Simulation summary

r2SCAN predicts that Mo₂Ta₃ [#166] (remark: doubtful) has a free-carrier plasma energy in the ab plane of 5.681 eV.
r2SCAN+SOC gives BiO₂ (bismuth dioxide) [#15] a volume per atom of 14.3 Å3/atom. In experiments on it, the volume is 13.98 Å³/atom (diffraction).
r2SCAN gives IrNaK₂F₆ [#225] a theoretical band gap of 2.88 eV.
r2SCAN predicts that Fe₂LaGe₂ [#139] has a volumetric mass density of 7.657 g/cm3, an average nearest-neighbor distance of 2.510 angstrom, a cell length a of 4.122 angstrom, a c lattice constant of 10.11 angstrom and a mean distance d_avg of the 4 nearest atoms from the Fe site of 2.323 angstrom. When Fe2LaGe2 (I4/mmm) is measured, a = 4.11, c = 10.581 Å (CeAl2Ga2 type).
DD-PBE0 gives rhombohedral perovskite potassium niobate (+0.8% biaxial strain in the (11-20) plane) a theoretical band gap of 3.92 eV.
HSE06 gives BSi2As [I-42d] an effective mass of electrons of 0.28 m₀.
r2SCAN+rVV10 predicts that VMoCr₂N₄ [#156] (+1.6% biaxial strain in the (0001) plane) has a volume per atom of 8.8 Å3/atom.
optB88-vdW predicts that CuC₂N₃ (copper(I) dicyanamide) [#63] has an enthalpy of formation of 0.27 eV/atom.
PET-OMat-S (machine-learned potential) predicts that Cd₅S₄Se [#160] (at 2 GPa) has a volume per atom of 25.9 Å3/atom.
GFN1-xTB (tight binding) predicts that 2H-silicon carbide (-0.5% uniaxial strain along [11-20]) has a volume per atom of 11.3 Å3/atom. As measured, unstrained SiC (P63mc) has a volume of 10.34 Å³/atom (diffraction).
PET-OMat-S (machine-learned potential) predicts that Ag2CdSnS4 [Pm] (remark: without LO-TO splitting) has a highest-frequency Γ mode without LO–TO splitting of 323 1/cm.
r2SCAN predicts that ZnBeGe₂N₄ [#82] has an effective mass of electrons of 0.26 m₀.
MACE-MPA-0+D3(BJ) (machine-learned potential) gives AlInCu₂TeSe₃ [#1] (remark: without LO-TO splitting) a highest-frequency Γ mode without LO–TO splitting of 327 1/cm.
r2SCAN gives Al5C3N [P63mc] (-1% biaxial strain in the (0001) plane) (remark: without LO-TO splitting) a highest-frequency Γ mode without LO–TO splitting of 894 1/cm. In experiments on unstrained Al5C3N (P63mc), the highest zone-centre phonon is 855 cm⁻¹ (powder, Raman backscattering).
HSE06 predicts that SnS₂ (tin disulfide) [#205] has an enthalpy of formation of -0.15 eV/atom. In the lab, SnS2 (P-3m1) shows a formation enthalpy of -167 kJ/mol (298 K).
r2SCAN gives InCoSc₂ [#123] (-1.5% biaxial strain in the (100) plane) a theoretical band gap of 0.00 eV.
PBEsol gives Ga₃Ba₃Ge₂SbO₁₄ [#150] a static dielectric constant of 11.8.
r2SCAN+D3(BJ) predicts that Zn₃Mg₄O₇ [#139] (remark: doubtful: it includes the strain energy of another functional's geometry) has an enthalpy of formation of -2.46 eV/atom.
rSCAN predicts that KScTe₂ [#113] (remark: doubtful: it includes the strain energy of another functional's geometry) has an enthalpy of formation of -1.21 eV/atom.
r2SCAN+rVV10 gives Zn₂Ni₂NbTi [#164] (+1% uniaxial strain along [1-100]) a mean density of states in a window of roughly ±0.2 eV centred on E_F of 0.415 states/eV per atom, a strain energy of 0.947 meV atom⁻¹ and a uniaxial stress (+ tensile, − compressive) of 2.344 GPa.
HSE06 predicts that Cs2Ni3Se4 [Fmmm] has a theoretical direct band gap of 2.337 eV.
r2SCAN predicts that Ti₃CuRh₂ [#65] has an enthalpy of formation of -0.57 eV/atom.
HISS gives rock-salt YN [Fm-3m] (+1.5% uniaxial strain along [001]) a volume per atom of 14.6 Å3/atom. In experiments on unstrained YN (Fm-3m), the volume is 14.50 Å³/atom (diffraction).
PBEsol gives AlScIn₂O₆ [#148] an enthalpy of formation of -2.40 eV/atom.